Simulation summary

TiCr (space group #194), vanadium-on-Cr substitution, 1 of 18 replaced; MACE-MPA-0 (machine-learned potential); substitution energy: 0.09 eV
MoPt2Cu (space group #65); r2SCAN; a: 3.901 Å; unit cell dimension b: 3.908 Å; length of lattice vector c: 7.494 Å; density ρ: 15.98 g/cm3; average nearest-neighbor distance: 2.687 Å; Mo–neighbour distance averaged over the 12 closest atoms: 2.748 Å
Ba2HfSe4 (space group #11), Lu-on-Hf substitution (Lu(Hf)), 1 of 4 replaced; HSE06; calculated widest gap in the density of states around E_F: 2.439 eV; calculated energy gap between occupied and unoccupied states: 0.000 eV
Au2In3Sn (space group #115), neutral In vacancy defect (Vac(In)) (site 3 of 3), vs. pure elements, 24 atoms/cell; PBEsol (remark: doubtful); defect formation enthalpy ΔH_f: 0.91 eV
Y3AgZn2 (space group #123); PET-OMAD-S (machine-learned potential); formation energy per atom: -0.36 eV per atom
LaYSi2 (space group #38); LDA; formation energy per atom: -0.81 eV per atom
In2Ga2SnO8 (space group #12), neutral Sn-on-In antisite defect (Sn(In)), vs. pure elements, 39 atoms/cell; LDA (remark: doubtful: it includes the strain energy of another functional's geometry); defect formation enthalpy ΔH_f: 0.51 eV
WMn2Si (space group #225), (110) slab, d_slab = 8.1 Å; WC; calculated bandgap energy: 0.00 eV
ordered ZnS0.4Se0.6 (space group #8), Cu-on-Zn substitution (Cu(Zn)) (site 3 of 3), 1 of 15 replaced; HSE06 (remark: doubtful: the run may have ended in a false, metastable or unconverged electronic or spin state); calculated widest gap in the density of states around E_F: 1.971 eV; calculated energy gap between occupied and unoccupied states: 0.000 eV; total magnetization of the cell: 0.500 Bohr magnetons; highest spin moment of any atom: 0.154 Bohr magnetons [experimental value: ZnS0.4Se0.6 (alloy, F-43m): band gap 2.83 eV (film, optical transmittance)]
MgAg8In2 (space group #12), (100) slab, d_slab = 13.9 Å; LDA (remark: doubtful); D(E) averaged from about 0.2 eV below to about 0.2 eV above E_F: 0.304 states/eV per atom
HfZrGa2 (space group Cc), Si substituting for Ga (next to 2 Ga, 3 Hf and 4 Zr), 1 in 16; PBEsol; substitution energy: -0.78 eV
RbO4Br (space group #62); r2SCAN; calculated direct gap E_g,dir: 4.345 eV
Pd5S2 (space group #15); PET-OMAD-S (machine-learned potential); volume: 14.7 Å3/atom
Sr2Ca3Bi2O2 (space group #115); r2SCAN; formation energy per atom: -1.97 eV per atom
Y2CoZn (space group #225), (110) slab, d_slab = 9.6 Å; r2SCAN; average nearest-neighbor distance: 2.750 Å; vertical distance between the film's topmost and bottommost nuclei: 7.468 Å; minimum interatomic distance: 2.609 Å
Tl2ReCl2Br4 (space group #12), (001) slab, d_slab = 5.9 Å; HSE06 (remark: not the ground state); calculated bandgap energy: 2.53 eV